PBE predicts that O4TiW (P2/c, #13) has an average volume per atom of 10.9 A^3/atom.

PET-OMAD-S (machine-learned potential) predicts that C4CaMg (Cm, #8) has an average volume per atom of 13.7 A^3/atom.

r2SCAN predicts that B20 iron monosilicide has an average volume per atom of 10.7 A^3/atom.

PET-OMAD-S (machine-learned potential) gives Ag2CuSn (P2_1/m, #11) an average volume per atom of 16.7 A^3/atom.

PBEsol gives dicalcium nitride (R-3m, #166) an average volume per atom of 23.2 A^3/atom. In the lab, it shows a volume of 24.02 Å³/atom (298 K, diffraction).

PBEsol gives zirconium titanate (Cmmm, #65) an average volume per atom of 11.5 A^3/atom.

PET-OMat-S+D3(BJ) (machine-learned potential) gives MgPb3I8 (P2/m) an average volume per atom of 39.7 A^3/atom.

r2SCAN+D3(BJ) gives GaN2Sc (P3m1, #156) an average volume per atom of 12.7 A^3/atom.

LDA gives rock-salt lithium chloride (Fm-3m, #225) an average volume per atom of 15.4 A^3/atom. When LiCl (Fm-3m) is measured, the volume is 17.00 Å³/atom (diffraction).

r2SCAN+D3(BJ) predicts that Ge2S3Se (P1, #1) has an average volume per atom of 24.3 A^3/atom.

PBEsol predicts that GeSi3 (R3m, #160) has an average volume per atom of 20.6 A^3/atom.

r2SCAN gives InO3Sc (R3c, #161) an average volume per atom of 12.2 A^3/atom.

PBE+D3(BJ) gives HfS8V2Zr (C2/m, #12) an average volume per atom of 18.8 A^3/atom.

PET-MAD-S 1.6 (machine-learned potential) gives AgCl2Cs2F4In (I4/mmm, #139) an average volume per atom of 23.3 A^3/atom.

PBEsol gives diiron silicide (I4/mmm, #139) an average volume per atom of 10.4 A^3/atom.

PBEsol predicts that Al3InP4 (I-42m, #121) has an average volume per atom of 21.5 A^3/atom.